Cu7Ge2 in P-62m, (30-32)-oriented surface
functional: DFT-r2SCAN
work function: 4.5 eV

Sc7O8 in Fm-3m
functional: DFT-r2SCAN
magnetization M: 0.0 μB/atom

C2TaZr in R-3m
functional: the bands' velocities (r2SCAN, with PBEsol's spin-orbit correction)
Drude plasma energy at the r2SCAN level, with any correction for the spin-orbit interaction: 6.21 eV

H7Mg6Pt5 in C2/m, (111)-oriented surface
functional: DFT-r2SCAN
work function: 3.9 eV

KNbSe2 in P21/m
functional: r2SCAN+rVV10
shear modulus: 34 GPa
elastic modulus: 86 GPa

AlLiP2S6 in P-31c
functional: MPB, on r2SCAN with the gap of HSE06
minimum wavelength for anomalous GVD in a waveguide: 604 nm

BiTe2Th3 in P-3m1, spin-orbit: if heavy
functional: Ziman's formula (on r2SCAN's electron-phonon coupling, with PBEsol's spin-orbit correction)
phonon-limited TCR at 300 K (r2SCAN, including any SOC correction): 0.344 % per K

Al3ScSe6 in P622
functional: a learned potential, Reuss's bound at 300 K, on a structure that the potential relaxed and DFT didn't
Reuss-averaged bulk modulus BR at 300 K (ML potential): 14.5 GPa

Cd2ZnAs2 in I41/acd
functional: r2SCAN+rVV10
bulk modulus B: 61 GPa

luzonite Ga0.75Al0.25As in P-43m, (100)-oriented surface
functional: DFT-r2SCAN
surface formation energy: 1.0 J/m^2

C40 Si2Ta in P6_222
functional: DFT-r2SCAN
r.m.s. velocity on the Fermi surface: 4.91 10⁵ m/s
a-axis plasma frequency: 3.34 eV
plasma frequency along the b axis: 3.34 eV
plasma frequency along the c axis: 4.20 eV

Be3CN6Si4 in R3
functional: DFT-r2SCAN
bulk modulus B: 232 GPa

hexagonal WSi2 in P6222
functional: DFT-r2SCAN
ρ_calc: 9.96 g/cm3
atomisation energy per atom: 6.01 eV per atom
expt.: density = 10.12 g/cm³ (CrSi2 type (C40), X-ray density)

zincblende BN
functional: r2SCANh
atomic volume: 6 Å3/atom
expt.: volume = 5.91 Å³/atom (diffraction)

Cd2IP in P2_12_12_1
functional: DFT-r2SCAN
magnetization M: 0.0 μB/atom

Ba4Mn3O10 in Cmce, temperature: 300
functional: Boltzmann equation in r2SCAN+U
mean relative phonon linewidth at 300 K (r2SCAN+U): 1.8 %
coherence fraction κC/κL at 300 K (r2SCAN+U, BTE): 12.50 %